First-principles data

[DFT (r2SCAN)] CoAuCu (P3m1): volume = 13.8 Å³ per atom
[WC] SrCaPt3Zn (R3m), at p = 10 GPa: D(E) averaged from about 0.2 eV below to about 0.2 eV above EF = 0.259 states/eV per atom
[DFT (r2SCAN)] Cu2Ag2SnSb (P4mm) (remark: without LO-TO splitting): ω_max(Γ) = 179 1/cm
[r2SCAN0] GaAs (P4_2/mnm), (001)-plane biaxial strain: +3.6%, cell clamped out of plane: calculated minimum vertical band gap = 1.586 eV [experiment: unstrained GaAs (sphalerite, F-43m): band gap = 1.43 eV (at Γ)]
[DFT (PBEsol)] BeZn3Se3Te (R3m): lowest Γ-point phonon frequency excluding acoustic modes (imaginary reported as negative) = 40.40 1/cm
[OFR2] RhAsSe (P2_13), at p = 10 GPa: volume = 16.5 Å³ per atom
[MACE-MPA-0 (machine-learned potential)] La3Te2O (C2/m): maximum zone-centre phonon frequency ω_max of the modelled cell = 186.7 1/cm
[PET-OMat-S (machine-learned potential)] delta′-Ti2N (I41/amd), +2% biaxial strain in the (001) plane, other dimensions held (remark: without LO-TO splitting): ω_max(Γ) = 599 1/cm
[AM05] MgPt2Ni (Cmmm): calculated band gap = 0.00 eV
[DFT (PBEsol)] ScNiCuZn (F-43m): enthalpy of formation = -0.33 eV per atom
[DFT (r2SCAN)] ordered Cd0.8Hg0.2Te (R3m), at p = 8 GPa: calculated band gap = 0.99 eV [experiment: Cd0.8Hg0.2Te (alloy, F-43m) at ambient pressure: band gap = 1.05 eV (300 K, optical transmission)]
[DFT-LDA] ordered RuGe0.4Si0.6 (P4/mmm): D(E) averaged from about 0.2 eV below to about 0.2 eV above EF = 0.146 states/eV per atom
[HSE12+SOC] BaCaSe2 (P63/mmc) (remark: without LO-TO splitting): ω_max(Γ) = 245 1/cm
[hybrid DFT (HSE06)] MgAl4As4Se (R3m): volume = 23.6 Å³ per atom
[HISS] Be4CdTe5 (I-4m2), uniaxial strain ∥ [001]: -1.6%: calculated band gap = 2.66 eV
[SCAN] TaNiP (P63/mmc): D(E) averaged from about 0.2 eV below to about 0.2 eV above EF = 0.296 states/eV per atom
[DFT (PBEsol)] GaAl3AsSb3 (P3m1) (remark: without LO-TO splitting): ω_max(Γ) = 348 1/cm
[r2SCAN+D3(BJ)] In4GaAs3Sb2 (R3m), at p = 1.5 GPa: volume = 28.8 Å³ per atom
[DFT (PBEsol)] Cu2Si (Fm-3m): volume = 13.5 Å³ per atom
[DD-r2SCANH] α-AgGaO2 (R-3m): calculated minimum vertical band gap = 3.681 eV [experiment: AgGaO2 (β, cristobalite structure, Pna21): band gap = 2.18 eV]
[GFN1-xTB (tight binding)] NbWSSe3 (P3m1), ε_biax = -1.6% in the (0001) plane (remark: doubtful: it relaxed to a cell whose proportions differ from the given one's by over 8%): lowest Γ-point phonon frequency excluding acoustic modes (imaginary reported as negative) = 15.09 1/cm
[r2SCAN+D3(BJ)] LuWO4 (P2/c), +2.4% biaxial strain in the (010) plane: D(E) averaged from about 0.4 eV below to about 0.4 eV above EF = 0.445 states/eV per atom, strain energy Es = 12.29 meV/atom, mean in-plane stress σ∥ (positive = tensile) = 6.820 GPa
[hybrid DFT (HSE06)] PbTe2 (I4/mcm) (remark: without LO-TO splitting): ω_max(Γ) = 186 1/cm
[DFT (r2SCAN)] Cd2Ag3 (Immm): cell parameter a = 2.984 Å, unit-cell edge length b = 4.118 Å, c = 14.98 Å, mass per unit volume = 9.894 g cm⁻³, average nearest-neighbor distance = 2.938 Å, shortest bond length from Cd to its first coordination sphere = 2.928 Å